DFT results

ordered CdTe0.2S0.8 (#156)
functional: r2SCAN+rVV10
band gap pressure coefficient: 0.8 meV/GPa
calculated volumetric deformation potential of the energy gap: -0.04 eV
calculated direct band gap deformation potential ∂Eg,dir/∂ln V: -0.04 eV
bulk modulus (K): 57.1 GPa

α-iodic acid
functional: r2SCAN+rVV10
band gap pressure coefficient: -66.2 meV/GPa
calculated volumetric deformation potential of the energy gap: 1.88 eV
calculated direct band gap deformation potential ∂Eg,dir/∂ln V: 1.53 eV
bulk modulus (K): 28.4 GPa

AlCrNbO6 (#102)
functional: r2SCAN+U
band gap pressure coefficient: 6.0 meV/GPa
calculated volumetric deformation potential of the energy gap: -1.42 eV
calculated direct band gap deformation potential ∂Eg,dir/∂ln V: -1.65 eV
d ln M/d ln V: 0.80
bulk modulus (K): 239 GPa

KAuS5 (#72)
functional: r2SCAN
band gap pressure coefficient: -33.8 meV/GPa
calculated volumetric deformation potential of the energy gap: 0.49 eV
calculated direct band gap deformation potential ∂Eg,dir/∂ln V: 0.92 eV
bulk modulus (K): 14.5 GPa

BiNbO4 (Pnna)
functional: r2SCAN
band gap pressure coefficient: -2.8 meV/GPa
calculated volumetric deformation potential of the energy gap: 0.25 eV
calculated direct band gap deformation potential ∂Eg,dir/∂ln V: -0.06 eV
bulk modulus (K): 88.6 GPa

HfWO4 (Cmmm)
functional: r2SCAN+U
band gap pressure coefficient: -10.0 meV/GPa
calculated volumetric deformation potential of the energy gap: 2.41 eV
calculated direct band gap deformation potential ∂Eg,dir/∂ln V: 1.91 eV
d ln M/d ln V: 0.25
bulk modulus (K): 242 GPa

defect chalcopyrite mercury indium selenide
functional: r2SCAN+rVV10
band gap pressure coefficient: -6.7 meV/GPa
calculated volumetric deformation potential of the energy gap: 0.23 eV
calculated direct band gap deformation potential ∂Eg,dir/∂ln V: 0.23 eV
bulk modulus (K): 33.8 GPa

Mg7Al22O40 (Cm)
functional: r2SCAN
band gap pressure coefficient: 40.3 meV/GPa
calculated volumetric deformation potential of the energy gap: -8.20 eV
calculated direct band gap deformation potential ∂Eg,dir/∂ln V: -8.15 eV
bulk modulus (K): 204 GPa

Pd2Sc2O7 (#227)
functional: r2SCAN
band gap pressure coefficient: 13.2 meV/GPa
calculated volumetric deformation potential of the energy gap: -2.86 eV
calculated direct band gap deformation potential ∂Eg,dir/∂ln V: -3.54 eV
bulk modulus (K): 217 GPa

C10H6CdN10O6 (#15)
functional: r2SCAN+rVV10
band gap pressure coefficient: -30.5 meV/GPa
calculated volumetric deformation potential of the energy gap: 0.57 eV
calculated direct band gap deformation potential ∂Eg,dir/∂ln V: 0.57 eV
bulk modulus (K): 18.7 GPa

CaFe5O7 (#63)
functional: r2SCAN+U
band gap pressure coefficient: -18.5 meV/GPa
calculated volumetric deformation potential of the energy gap: 2.89 eV
calculated direct band gap deformation potential ∂Eg,dir/∂ln V: 3.00 eV
d ln M/d ln V: 0.10
bulk modulus (K): 156 GPa

α-Cs3Sb2Cl9 (P-3m1)
functional: r2SCAN+rVV10
band gap pressure coefficient: -98.2 meV/GPa
calculated volumetric deformation potential of the energy gap: 1.54 eV
calculated direct band gap deformation potential ∂Eg,dir/∂ln V: 2.08 eV
bulk modulus (K): 15.7 GPa

Mn4Ta2O9 (P-3c1)
functional: r2SCAN+U
band gap pressure coefficient: -27.0 meV/GPa
calculated volumetric deformation potential of the energy gap: 4.27 eV
calculated direct band gap deformation potential ∂Eg,dir/∂ln V: 4.27 eV
d ln M/d ln V: 0.12
bulk modulus (K): 158 GPa
experiment: bulk modulus 153.3 GPa (powder, high-pressure synchrotron XRD)

SnNS (#14)
functional: r2SCAN+rVV10
band gap pressure coefficient: -57.0 meV/GPa
calculated volumetric deformation potential of the energy gap: 0.69 eV
calculated direct band gap deformation potential ∂Eg,dir/∂ln V: 0.48 eV
bulk modulus (K): 12.2 GPa

C13H12O4 (#4)
functional: r2SCAN+rVV10
band gap pressure coefficient: -90.4 meV/GPa
calculated volumetric deformation potential of the energy gap: 1.14 eV
calculated direct band gap deformation potential ∂Eg,dir/∂ln V: 1.03 eV
bulk modulus (K): 12.7 GPa

Sr2Zn(OH)6 (P21/c)
functional: r2SCAN
band gap pressure coefficient: 64.5 meV/GPa
calculated volumetric deformation potential of the energy gap: -3.89 eV
calculated direct band gap deformation potential ∂Eg,dir/∂ln V: -3.89 eV
bulk modulus (K): 60.4 GPa

Ag2BeSiTe4 (I-4)
functional: r2SCAN+rVV10
band gap pressure coefficient: 16.9 meV/GPa
calculated volumetric deformation potential of the energy gap: -0.89 eV
calculated direct band gap deformation potential ∂Eg,dir/∂ln V: -2.66 eV
bulk modulus (K): 52.7 GPa

Na5CoH8 (Cmmm)
functional: r2SCAN
band gap pressure coefficient: 69.2 meV/GPa
calculated volumetric deformation potential of the energy gap: -1.67 eV
calculated direct band gap deformation potential ∂Eg,dir/∂ln V: -1.70 eV
bulk modulus (K): 24.1 GPa

(C2H6OS)(CH2Cl2) (#2)
functional: r2SCAN+rVV10
band gap pressure coefficient: -86.3 meV/GPa
calculated volumetric deformation potential of the energy gap: 0.84 eV
calculated direct band gap deformation potential ∂Eg,dir/∂ln V: 0.92 eV
bulk modulus (K): 9.8 GPa

La3AuSnSe7 (#173)
functional: r2SCAN+rVV10
band gap pressure coefficient: -8.0 meV/GPa
calculated volumetric deformation potential of the energy gap: 0.45 eV
calculated direct band gap deformation potential ∂Eg,dir/∂ln V: 0.47 eV
bulk modulus (K): 57.0 GPa

NaSO2 (#13)
functional: r2SCAN
band gap pressure coefficient: 24.8 meV/GPa
calculated volumetric deformation potential of the energy gap: -0.56 eV
calculated direct band gap deformation potential ∂Eg,dir/∂ln V: -0.52 eV
bulk modulus (K): 22.4 GPa

ordered Mg0.5Hg0.5Te (#156)
functional: r2SCAN+rVV10
band gap pressure coefficient: 68.3 meV/GPa
calculated volumetric deformation potential of the energy gap: -2.76 eV
calculated direct band gap deformation potential ∂Eg,dir/∂ln V: -2.76 eV
bulk modulus (K): 40.5 GPa

CuAlSnSe4 (#82)
functional: r2SCAN+rVV10
band gap pressure coefficient: -3.1 meV/GPa
calculated volumetric deformation potential of the energy gap: 0.13 eV
calculated direct band gap deformation potential ∂Eg,dir/∂ln V: 0.13 eV
bulk modulus (K): 42.4 GPa

ScInO3 (#194)
functional: r2SCAN
band gap pressure coefficient: 37.1 meV/GPa
calculated volumetric deformation potential of the energy gap: -6.29 eV
calculated direct band gap deformation potential ∂Eg,dir/∂ln V: -6.29 eV
bulk modulus (K): 170 GPa